First-principles data

tausonite (TiSrO3) by DFT-LDA -> electron effective mass 0.52 electron masses; vs measured: electron mass 1.8 mₑ (roughly, a density-of-states mass, at light doping, below 9 K, from the electronic specific heat, on Nb-doped single crystals)